First-principles data

Crystal & Space group & Case & lab value & Functional & Remark & Volume [Å³ per atom] \\
\hline
sodium lanthanum disulfide & No. 166 & - & - & GGA-PBEsol & - & 24.8 \\
O5 Ta1 V1 & No. 107 & - & O5 Ta1 V1 (Pnma): volume = 16.19 Å³/atom (diffraction) & GGA-PBE & - & 17.3 \\
SnGeSi2O8 & Pmmm & - & - & rigid-ion Morse (force field) & - & 9.5 \\
Se & Pmma & -3% biaxial strain in the (001) plane & unstrained Se (P21/c): volume = 29.81 Å³/atom (299 K, diffraction) & PBE+D3(BJ) & - & 22.3 \\
Ag5 Cu1 Sn2 & No. 6 & under uniaxial strain of -1.5% in the [001] direction & - & LDA & - & 16.9 \\
RbCuSe & F-43m & - & - & SevenNet-l3i5 (machine-learned potential) & - & 28.9 \\
S4 Se4 Sn3 Ti1 & No. 8 & under uniaxial strain of -1.5% in the [100] direction & - & GGA-PBEsol & - & 23.8 \\
Bi2 Cl1 O4 Y1 & No. 123 & under uniaxial strain of +2.25% in the [001] direction & unstrained Bi2 Cl1 O4 Y1 (P4/mmm): volume = 16.46 Å³/atom (diffraction) & GGA-PBE & - & 17.5 \\
ZrTiC2 & R-3m & - & - & GGA-PBEsol & - & 11.3 \\
Al4 As3 P1 & No. 8 & -0.75% (001) biaxial strain & - & GFN1-xTB (tight binding) & - & 21.4 \\
Hf1 Mo2 N6 W3 & No. 164 & +1% (0001) biaxial strain & - & GGA-PBEsol & - & 10.3 \\
Hf2 N7 Ti5 & No. 71 & -3.6% (001) biaxial strain & - & GFN1-xTB (tight binding) & - & 9.2 \\
Ni6CSn2 & P-62m & - & - & LDA & - & 11.7 \\
Mo3 Ta1 W4 & No. 65 & under uniaxial strain of +1% in the [010] direction & - & GGA-PBEsol & - & 15.9 \\
O2 Ru1 S2 Sr2 & No. 44 & +1% (001) biaxial strain & - & SevenNet-l3i5 (machine-learned potential) & - & 18.8 \\
PbBr2 & Cmce & -1% biaxial strain in the (001) plane & unstrained PbBr2 (Pnma): volume = 30.34 Å³/atom (diffraction) & LDA & - & 32.7 \\
O5 Sn1 W1 & No. 9 & - & - & SevenNet-l3i5 (machine-learned potential) & - & 12.6 \\
Al1 In3 N4 & No. 6 & - & - & PET-OMAD-S (machine-learned potential) & - & 14.1 \\
Al1 In1 Mn1 Ni1 & No. 123 & +3% (001) biaxial strain & - & MACE-MPA-0 (machine-learned potential) & - & 14.9 \\
Bi1 H5 Li2 & No. 87 & - & - & SevenNet-l3i5+D3(BJ) (machine-learned potential) & doubtful: it relaxed to a cell whose proportions differ from the given one's by over 8% & 11.2 \\
C1 Ge1 Si2 & No. 186 & +1.5% (0001) biaxial strain & - & GFN1-xTB (tight binding) & - & 17.0 \\
high quartz (silicon(IV) oxide) & - & under uniaxial strain of -1.2% in the [1-100] direction & unstrained SiO2 (P6222): volume = 13.23 Å³/atom (diffraction) & non-SCC DFTB (tight binding) & - & 13.0 \\
NaMgVO4 & Cmcm & -1% uniaxial strain along [001] & - & PET-OMAD-S (machine-learned potential) & - & 11.8 \\
B2 CoFe & - & -2% (001) biaxial strain & unstrained CoFe (Pm-3m): volume = 11.66 Å³/atom (diffraction) & SevenNet-l3i5 (machine-learned potential) & - & 11.4 \\
Ge1 Pb1 Pd4 & No. 187 & - & - & SevenNet-l3i5 (machine-learned potential) & - & 16.9 \\
Rb2SnI6 & Fm-3m & - & volume = 43.36 Å³/atom (diffraction) & PBEsol+D3 & - & 41.8 \\
Ge1 Ni2 Si1 & No. 25 & - & - & MACE-MPA-0 (machine-learned potential) & doubtful & 12.3 \\
Y2GaAlN4 & Cmmm & - & - & GGA-PBEsol & - & 12.3 \\
cubic niobium(III) nitride & - & - & volume = 10.52 Å³/atom (diffraction) & r²SCAN+SOC & - & 10.7 \\
N5 Nb2 Ta3 & No. 38 & +0.5% (001) biaxial strain & - & PET-OMAD-S (machine-learned potential) & - & 10.7 \\
CoAl7 & Pmmm & - & - & MEAM (force field) & - & 15.2 \\
Hg1 Mg1 Te3 Zn1 & No. 156 & - & - & MACE-MPA-0 (machine-learned potential) & - & 33.8 \\